First-principles data

| crystal | symmetry | functional | longitudinal wave speed c_L in a polycrystal [km s⁻¹] | shear sound speed (polycrystalline) [km s⁻¹] | Θ_D (elastic) [K] | measured |
|---|---|---|---|---|---|---|
| Mg2Zn4Se3S2Te | P1 | DFT (PBEsol) | 4.498 | 2.254 | 263.5 | - |
| Mo6RuCo | Pm-3 | PET-OMat-S (machine-learned potential) | 6.171 | 3.130 | 423.9 | - |
| tetragonal intermetallic VOsPt2 | No. 123 | DFT (PBEsol) | 5.453 | 3.102 | 425.3 | - |
| orthorhombic cadmium lead tin sulfide CdPbSnS3 | No. 31 | DFT (r2SCAN) | 3.347 | 1.829 | 209.9 | - |
| monoclinic ordered Hf1.5Ti2.5In | No. 5 | DFT (PBEsol) | 4.364 | 2.159 | 270.1 | - |
| Nb6VPt | Pm-3 | PET-OMat-S (machine-learned potential) | 5.345 | 2.694 | 346.0 | - |
| monoclinic intermetallic AgInSn | No. 10 | DFT (PBEsol) | 3.226 | 1.487 | 176.8 | - |
| B8 AlAs | - | DFT (PBEsol) | 5.447 | 2.791 | 354.8 | AlAs (F-43m): longitudinal speed of sound 5.7 km/s (approximate, derived from GaAs/AlAs superlattice line frequencies with elastic model, along growth axis, Raman folded acoustic phonons), Debye temperature 416 K (single crystal) |
| Al4InP4Sb | I-4 | HISS | 6.544 | 3.715 | 434.1 | - |
| orthorhombic intermetallic BaAg2AlSn | No. 44 | DFT (PBEsol) | 3.498 | 1.701 | 196.2 | - |
| orthorhombic ordered K2Si0.5Ge0.5As2 | No. 23 | DFT (PBEsol) | 3.412 | 1.829 | 196.6 | - |
| YMgPt2Sb2 | P-4m2 | DFT (PBEsol) | 4.217 | 2.221 | 263.6 | - |
| orthorhombic intermetallic CaAg3Al2 | No. 65 | DFT (PBEsol) | 4.808 | 2.644 | 328.5 | - |
| cubic barium aluminum bismuth oxide Ba2AlBiO6 | No. 225 | DFT (PBEsol) | 5.889 | 3.470 | 483.1 | - |
| monoclinic ordered SiTe1.5S0.5 | No. 5 | DFT (PBEsol) | 2.772 | 1.637 | 174.2 | - |
| cubic intermetallic MgZrPdAg | No. 216 | SevenNet-0 (machine-learned potential) | 4.306 | 1.690 | 215.9 | - |
| orthorhombic ordered In0.2Ga0.2Al0.6Sb | No. 44 | DFT (PBEsol) | 4.262 | 2.382 | 253.5 | - |
| orthorhombic molybdenum aluminum silicide MoAlSi | No. 43 | DFT (PBEsol) | 7.544 | 4.333 | 593.5 | - |
| orthorhombic intermetallic LaSc3 | No. 65 | DFT (PBEsol) | 4.404 | 2.610 | 292.1 | - |
| cubic intermetallic La3Al | No. 221 | PET-OMAD-S (machine-learned potential) | 3.176 | 1.637 | 177.2 | Debye temperature 160 K (single crystal, calorimetric, T^3 term of the low-temperature heat capacity in 5 T) |
| Sc3Ir3Rh3Al2Ga | Imm2 | DFT (PBEsol) | 5.531 | 3.043 | 412.7 | - |
| rock salt ScN | No. 225 | DFT (r2SCAN) | 10.13 | 6.280 | 914.2 | Debye temperature 721 K |
| Li3CaRu2Ga6 | R3m | DFT (PBEsol) | 5.160 | 2.952 | 383.1 | - |
| orthorhombic Pd2SO | No. 69 | DFT (PBEsol) | 4.814 | 1.792 | 244.9 | - |
| Ag4CuAu3Sb4 | I-42m | DFT (PBEsol) | 3.265 | 1.226 | 152.5 | - |
| Mg2SiGeSb4 | I-4 | DFT (PBEsol) | 4.005 | 2.062 | 220.1 | - |
| cubic intermetallic TaMnIrAl | No. 216 | BLYP | 5.293 | 2.892 | 390.5 | - |
| tetragonal ordered LaOBr0.25Cl0.25I0.5 | No. 107 | HISS+SOC | 2.955 | 1.853 | 209.4 | - |
| monoclinic B2AsP | No. 8 | DFT (r2SCAN) | 9.313 | 6.090 | 853.1 | - |
| orthorhombic CaPdRuSiGe | No. 20 | hybrid DFT (HSE06) | 5.707 | 3.326 | 423.8 | - |
| orthorhombic intermetallic WMoIrAl | No. 47 | DFT (PBEsol) | 5.398 | 2.759 | 376.1 | - |
| cubic intermetallic HfRu2In | No. 225 | PET-OMat-S (machine-learned potential) | 4.807 | 2.522 | 327.5 | - |